Computed values

DFT (PBEsol) run on In5P2Sb3 (Imm2), -1% uniaxial strain along [010] finished: cell volume per atom = 30.5 A^3/atom
DFT (PBEsol) run on CsCdBr3 (P63/mmc), +1% uniaxial strain along [0001] finished: average Poisson strain = -0.162 %
DFT (r2SCAN) run on ReO3-type AlF3, -2% (001) biaxial strain finished: cell volume per atom = 11.2 A^3/atom; vs lab value: unstrained AlF3 (R-3c): volume = 10.90 Å³/atom (diffraction)
DFT (PBEsol) run on WRe2S3Se3, sheet, -2% biaxial strain in its plane (remark: doubtful) finished: IP = 4.42 eV
rSCAN run on TiCrN2 (P-3m1) finished: N(E) within ~0.4 eV of EF = 0.312 states/eV per atom, spin polarisation near the Fermi level = 6.08 %, highest spin magnetic moment among all atomic sites = 2.814 μB
DFT (PBEsol) run on rock-salt BaSe (Fm-3m), +0.75% (001) biaxial strain finished: energy relative to the unstrained structure = 1.206 meV atom⁻¹, average in-plane normal stress (+ tensile, − compressive) = 0.732 GPa
rSCAN run on MoSeTe, isolated sheet, isotropic in-plane strain of -0.75% (remark: doubtful) finished: IP = 5.03 eV
vdW-DF-C09 run on marcasite-type RuSb2 (Pnnm), +1.2% biaxial strain in the (001) plane finished: energy relative to the unstrained structure = 6.286 meV atom⁻¹, average in-plane normal stress (+ tensile, − compressive) = 3.753 GPa
DFT (PBE) run on hexagonal FeGe (P6/mmm) finished: magnetic moment per atom = 0.66 Bohr magnetons per atom; vs lab value: FeGe (cubic B20, P213): saturation moment per atom = 0.5 μB
PBE+U run on monoclinic Cs4K2Co2O5 (C2/m) finished: unit-cell parameter a = 7.182 angstrom, lattice parameter b = 12.17 angstrom, c-axis length = 7.130 angstrom, β angle of the conventional unit cell = 93.80 deg
DFT (PBEsol) run on trigonal Ga2AlAsSb2 (P3m1) finished: bulk modulus K = 57 GPa
PBE+D3(BJ) run on trigonal AuBiSe2 (P3m1) finished: formation energy from the elements = 0.03 eV atom⁻¹
DFT (r2SCAN) run on monoclinic AuCu3Sn4 (C2), -0.5% (001) biaxial strain finished: cell volume per atom = 19.6 A^3/atom
GFN1-xTB (tight binding) run on wurtzite BeSe finished: cell volume per atom = 17.0 A^3/atom
PET-OMat-S (machine-learned potential) run on tetragonal Na2ScBiSb (P4/nmm) (remark: without LO-TO splitting) finished: highest optical phonon frequency at Γ = 191 1/cm
DFT (PBE) run on CdF2, isolated sheet, +3.2% uniaxial strain along the shortest lattice vector, other dimensions fixed finished: effective mass of electrons = 0.55 mₑ
DFT (PBE) run on hexagonal ordered Ta0.5Nb0.5N (P-6m2), (0001)-plane biaxial strain: -3.6%, cell clamped out of plane finished: N(E) within ~0.2 eV of EF = 0.063 states/eV per atom, energy relative to the unstrained structure = 78.76 meV atom⁻¹, average in-plane normal stress (+ tensile, − compressive) = -34.27 GPa
DFT (PBEsol) run on MgCu2SnS4 (I-4) finished: cell volume per atom = 20.2 A^3/atom
DFT (LDA) run on trigonal In2Ga2N3Sb (P3m1) (remark: doubtful: it includes the strain energy of another functional's geometry) finished: formation energy from the elements = -0.23 eV atom⁻¹
DFT (LDA) run on cubic Sr2CaMoO6 (Fm-3m) finished: bulk modulus K = 143 GPa
DFT (PBE) run on trigonal Cd3S2Te (P-3m1) finished: density = 6.288 g/cm3, mean nearest-neighbour (NN) spacing = 2.814 angstrom, unit-cell parameter a = 4.007 angstrom, c-axis length = 10.04 angstrom, average Cd-site bond length (6 nearest neighbors) = 2.860 angstrom
PET-OMat-S (machine-learned potential) run on Fe3In2 (R-3m) finished: cell volume per atom = 16.1 A^3/atom
PET-OMat-S (machine-learned potential) run on orthorhombic SrAl2HfO6 (Imm2), +3% (100) biaxial strain finished: energy relative to the unstrained structure = 21.16 meV atom⁻¹, average in-plane normal stress (+ tensile, − compressive) = 10.01 GPa
DFT (r2SCAN) run on hcp Mg (P63/mmc), at 4 GPa finished: unit-cell parameter a = 3.086 angstrom, c-axis length = 5.001 angstrom, density = 1.957 g/cm3, mean nearest-neighbour (NN) spacing = 3.070 angstrom, shortest Mg nearest-neighbour distance = 3.070 angstrom, longest Mg bond length in the first coordination shell = 3.086 angstrom; vs lab value: Mg (P63/mmc) at ambient pressure: density = 1.74 g/cm³ (cast); Mg (hcp, P63/mmc) at ambient pressure: a = 3.209 Å (polycrystal, minor phase in as-cast Mg-Ni-Cu(-Y) alloy, XRD Rietveld refinement)